Simulation summary

When stishovite (SiO2) (P42/mnm) is calculated with PBE, the computed smallest direct gap is 5.013 eV. In the lab, it shows an optical gap of 8.75 eV (single crystal, 290 K, optical absorption threshold).
We ran PBE+U on Cr₂VSrO₇ (Pmmn) and found that its net moment is 0.5 μB/atom.
We ran PBEsol on TiW₃ZrC₅ (R3m) (-1.2% biaxial strain in the (0001) plane) and found that its strain normal to the (0001) plane is 1.237 %.
We ran HSE06@PBE on Ga₂CdSe₄ (P1) and found that its computed band gap is 1.5 eV. Measurements on Ga2CdSe4 (I-4) find a band gap of 2.43 eV.
We ran SevenNet-0 (machine-learned potential) on ordered Hf₀.₅Ti₀.₅N (P4/mmm) and found that its bulk modulus is 284 GPa.
When MnCdNF (P-6m2) (at 5 GPa) is calculated with LDA (remark: doubtful), the density of states within about 0.2 eV of the Fermi level is 0.097 states/eV per atom and the spin polarisation near the Fermi level is 36.20 %.
We ran PET-OMat-S (machine-learned potential) on TiMoN₂ (C2) (remark: without LO-TO splitting) and found that its top optical phonon is 603 cm-1.
We ran HSE06 on Al₂ScBN₄ (P3m1) and found that its computed band gap is 3.6 eV.
When ordered Si₀.₁₂₅Ge₀.₈₇₅ (Pmm2) is calculated with GFN1-xTB (tight binding), the volume is 24 Å³/atom.
When TiGeO₄ (F4̄3m) is calculated with LAK (remark: doubtful), the mean electron mass is 4.00 m_e.
We ran PBEsol on InGaO3 (Cm) and found that its volume is 12 Å³/atom. Measurements on InGaO3 (P63/mmc) find a volume of 11.42 Å³/atom (diffraction).
We ran PET-MAD-S 1.6 (machine-learned potential) on NbN (P6₃/mmc) (on the lattice of HfN) and found that its lowest optical phonon at the zone centre (negative if imaginary) is 138.7 cm⁻¹.